Calculated properties

Compound & Space group & System & Functional & Remark & Result & measured \\
\hline
Zn2SSe & R3m & neutral S vacancy, 28-atom cell & PBE0@PBE & - & computed largest gap near E$_{F}$ 3.392 eV; computed energy of the lowest unoccupied state relative to the highest occupied state 3.392 eV & - \\
ordered Mg$_{0.2}$Zn$_{0.8}$O & Cm, #8 & - & r2SCAN meta-GGA & - & computed largest gap near E$_{F}$ 1.593 eV; computed energy of the lowest unoccupied state relative to the highest occupied state 1.593 eV & Mg0.2Zn0.8O (wurtzite, P63mc): band gap = 3.58 eV (film, 300 K, UV-Vis transmittance and reflectance) \\
bismuth oxyselenide & I4/mmm, #139 & phosphorus substitutional on oxygen (PO), 1/10 substitution & DFT-LDA & - & computed largest gap near E$_{F}$ 0.202 eV; computed energy of the lowest unoccupied state relative to the highest occupied state 0.000 eV & - \\
ordered Mg$_{0.2}$Zn$_{0.8}$S & R3m, #160 & phosphorus substitutional on sulfur (PS) (site 2 of 5), P doping level: 6.67% & HSE06 hybrid DFT & - & computed largest gap near E$_{F}$ 1.652 eV; computed energy of the lowest unoccupied state relative to the highest occupied state 1.066 eV; net magnetic moment of the simulation cell (spin only) 1 Bohr magnetons; highest spin moment of any atom 0.326 Bohr magnetons & - \\
Ba2BiSbO4Cl2 & Amm2 & neutral Bi-on-Ba antisite (site 2 of 2), 30-atom cell & r2SCAN meta-GGA & - & computed largest gap near E$_{F}$ 2.342 eV; computed energy of the lowest unoccupied state relative to the highest occupied state 0.586 eV & - \\
S$_{5}$SeZn$_{6}$ & P3m1, #156 & neutral sulfur vacancy (VS) (site 2 of 5), supercell size: 36 atoms & PW91 & - & computed largest gap near E$_{F}$ 1.780 eV; computed energy of the lowest unoccupied state relative to the highest occupied state 1.780 eV & - \\
sinoite (disilicon dinitride oxide) & - & neutral nitrogen vacancy (VN), supercell size: 30 atoms & HSE06@PBE & - & computed largest gap near E$_{F}$ 2.179 eV; computed energy of the lowest unoccupied state relative to the highest occupied state 1.671 eV; net magnetic moment of the simulation cell (spin only) 1 Bohr magnetons; highest spin moment of any atom 0.177 Bohr magnetons & - \\
ordered W$_{0.75}$Mo$_{0.25}$S$_{0.5}$Se$_{1.5}$ & Cm, #8 & neutral antisite selenium on the sulfur sublattice (SeS) (site 2 of 2), supercell size: 24 atoms & HSE06@PBE & - & computed largest gap near E$_{F}$ 1.342 eV; computed energy of the lowest unoccupied state relative to the highest occupied state 1.342 eV & - \\
Ga3AlP4 & Amm2 & Sn substituting for Ga (site 2 of 2), 1 in 12 & DFT (PBEsol) & - & computed largest gap near E$_{F}$ 1.207 eV; computed energy of the lowest unoccupied state relative to the highest occupied state 0.000 eV & - \\
Al$_{3}$As$_{2}$Sb & P3m1, #156 & silicon substitutional on antimony (SiSb), 1/4 substitution & DFT (PBE) & - & computed largest gap near E$_{F}$ 0.522 eV; computed energy of the lowest unoccupied state relative to the highest occupied state 0.000 eV & - \\
magnesium manganite & I4$_{1}$/a, #88 & nitrogen substitutional on oxygen (NO), N doping level: 12.5% & r2SCAN meta-GGA & not the ground state; doubtful: the cell's symmetry or starting geometry may have kept it from a lower structure & computed largest gap near E$_{F}$ 0.601 eV; computed energy of the lowest unoccupied state relative to the highest occupied state 0.000 eV & - \\
CdPb$_{2}$S$_{2}$Se & P3m1, #156 & neutral antisite selenium on the sulfur sublattice (SeS) (next to 3 Cd and 3 Pb), supercell size: 24 atoms & HSE06 hybrid DFT & - & computed largest gap near E$_{F}$ 1.210 eV; computed energy of the lowest unoccupied state relative to the highest occupied state 1.210 eV & - \\
Mn2NiO3 & P-3m1 & - & DFT (PBE) & - & computed largest gap near E$_{F}$ 0.769 eV; computed energy of the lowest unoccupied state relative to the highest occupied state 0.769 eV & - \\
AlMgO$_{4}$Sc & R3m, #160 & ε$_{biaxial}$ = +0.5%, strain plane (0001) in the ordered-cell basis & HSE03 & - & computed largest gap near E$_{F}$ 5.582 eV; computed energy of the lowest unoccupied state relative to the highest occupied state 5.582 eV & - \\
Ge$_{5}$Si$_{9}$ & P1, #1 & - & GFN1-xTB (tight binding) & - & computed largest gap near E$_{F}$ 0.346 eV; computed energy of the lowest unoccupied state relative to the highest occupied state 0.346 eV & - \\
Ga2Al2SiO8 & C2/m & - & DFT (PBE) & - & computed largest gap near E$_{F}$ 3.376 eV; computed energy of the lowest unoccupied state relative to the highest occupied state 3.376 eV & - \\